Simulation summary

- KGeTaS$_{5}$ (space group P1, triclinic): DFT-HSE06 calculated least direct gap 2.09 eV, calculated band gap with spin-orbit coupling 2.06 eV
- Hg$_{3}$Sb$_{2}$F$_{12}$ (space group P$\bar{1}$, triclinic): r2SCAN+D4 volume 17.7 Å³ per atom
- tellurobismuthite (bismuth(III) telluride): DFT-r2SCAN electronic permittivity 24.24 [lab value: electronic permittivity 50 (single crystal, along c, infrared optics)]
- Rb$_{3}$Co$_{2}$H$_{9}$ (space group C2/m, monoclinic): DFT-r2SCAN density 3.49 g/cm³, cohesive energy 2.46 eV/atom
- Ga(NH3)F3 (space group Aem2): DFT-HSE06 calculated band gap 7.68 eV
- ZrSnO$_{3}$ (space group R$\bar{3}$, rhombohedral): r2SCAN+rVV10 density 4.97 g/cm³, cohesive energy 6.30 eV/atom
- K2CaBeF6 (space group Fm-3m): DFT-r2SCAN (remark: without LO-TO splitting) top optical phonon 524 cm⁻¹
- B1 lutetium monosulfide: phonons alone in PBEsol, at 300 K mean free path of electrons at 300 K 4.8 nm
- CrVO4-type indium(III) phosphate, gap: G0W0: the Bethe-Salpeter equation (on r2SCAN's bands) binding energy of the lowest singlet exciton by the Bethe-Salpeter equation 0.523 eV, separation of the lowest singlet from the first that isn't dark 0.000 meV, height of the lowest singlet exciton above the lowest triplet 61.5 meV
- Sc$_{2}$AlO$_{3}$(BO$_{3}$) (space group C2/m, monoclinic), temperature: 300: DFT-r2SCAN share of the heat-carrying phonons' scattering that is by four-phonon collisions at 300 K by the Boltzmann equation in r2SCAN 7 %, free path beyond which half of the heat is carried at 300 K by the Boltzmann equation in r2SCAN 23.8 nm
- LaPdGa$_{2}$ (space group Cmcm, orthorhombic): DFT-r2SCAN energy of formation -0.80 eV per atom
- elpasolite-type K2NaGaF6 (space group Fm-3m): DFT-r2SCAN (remark: without LO-TO splitting) top optical phonon 559 cm⁻¹
- CsNaPbF6 (space group F-43m): DFT-r2SCAN energy of formation -2.59 eV per atom
- Mg$_{2}$In$_{2}$Te$_{5}$ (space group P$\bar{3}$m1, trigonal): derived from G₀W₀@r2SCAN calculated mismatch between the G0W0 gap and 1.7 eV 0.36 eV
- YBiO2Se (space group I4mm): DFT-HSE06 calculated band gap 2.33 eV
- La$_{2}$SnBr$_{2}$ (space group R$\bar{3}$m, rhombohedral): r2SCAN with independent particles and rev-vdW-DF2's gap electronic permittivity by independent particles 16.51, spread of the onset of absorption between polarisations 0.58 eV
- Ta$_{4}$Ni$_{3}$CuSi$_{4}$ (space group Pm, monoclinic): DFT-r2SCAN volume 13.4 Å³ per atom
- cubic rubidium hexafluorogermanate: r2SCAN, of the electrons alone, at long wavelengths refractive index 1.400, birefringence 0.000 [lab value: Rb2GeF6 (phase not stated): refractive index 1.3898 (at 589 nm, least principal value)]
- thallium tetrachloroaurate (TlAuCl$_{4}$) (space group C2/c, monoclinic): DFT-r2SCAN density-of-states mass of the electrons 6.16 mₑ, electron mass in the lightest direction in r2SCAN 1.71 mₑ, electron mass in the heaviest direction 29.27 mₑ, electrons' distance to the next band at their edge 0.07 eV, density-of-states mass of the holes 4.19 mₑ, hole mass in the lightest direction 1.27 mₑ
- YHg3 (space group P63/mmc): r2SCAN+rVV10 calculated band gap 0.00 eV [lab value: band gap 0 eV (a metal, no gap)]
- ScSeBr (space group Pmmn): r2SCAN, of the electrons alone birefringence 0.555, refractive index 2.387
- KI$_{3}$Br$_{3}$ (space group P1, triclinic): r2SCAN+rVV10 net moment 0.00 μB per atom
- Li4CdSb2 (space group R3m): the Wannier-Mott model (on r2SCAN's masses and permittivity) radius of the exciton by the Wannier-Mott model 78.2 Å, binding energy of the exciton by the Wannier-Mott model 0.008 eV
- NaCu$_{3}$Sb$_{5}$ (space group P6/mmm, hexagonal): DFT-r2SCAN energy of formation 0.07 eV per atom
- RbZn$_{2}$Bi$_{2}$ (space group I4/mmm, tetragonal): r2SCAN+rVV10 net moment 0.00 μB per atom
- Mg2ZnBN3 (space group P63/mmc): r2SCAN+rVV10 energy of formation -0.89 eV per atom
- KTeS (space group I$\bar{4}$2d, tetragonal), temperature: 300: Boltzmann equation in r2SCAN+rVV10 mean lattice thermal conductivity at 300 K by the Boltzmann equation in r2SCAN 0.44 W/(m K), lattice thermal conductivity in its worst direction at 300 K by the Boltzmann equation in r2SCAN 0.40 W/(m K), ratio of the best direction's lattice thermal conductivity to the worst's at 300 K by the Boltzmann equation in r2SCAN 1.16, mean width of the phonons, as a share of their frequency, in r2SCAN with dispersion forces at 300 K 5.2 %, share of the lattice thermal conductivity that is tunnelling between modes in r2SCAN with dispersion forces at 300 K 40 %
- Si$_{2}$P$_{4}$O$_{3}$F$_{2}$ (space group C2, monoclinic): r2SCAN+rVV10 calculated Kane energy of the transition across the least direct gap 2.41 eV
- Na$_{2}$H(OH) (space group P2$_{1}$/m, monoclinic): DFT-r2SCAN density 1.84 g/cm³, energy above competing phases 14 meV/atom, cohesive energy 2.90 eV/atom
- SiBr$_{2}$Cl$_{4}$ (space group P1, triclinic): r2SCAN+rVV10 with independent particles and HSE06's gap, where absorption reaches 1 per μm photon energy at which absorption reaches 1 per μm 2.23 eV
- Ba$_{3}$B$_{2}$S$_{6}$ (space group R$\bar{3}$c, rhombohedral): an independent-particle absorption spectrum (r2SCAN+rVV10, shifted to HSE06's gap) birefringence at 589 nm 0.331, refractive index at 589 nm 2.19, calculated height of the onset of absorption above the band gap 0.18 eV
- KLaSe$_{2}$ (space group P6$_{3}$/mmc, hexagonal): r2SCAN+rVV10 volume 32.0 Å³ per atom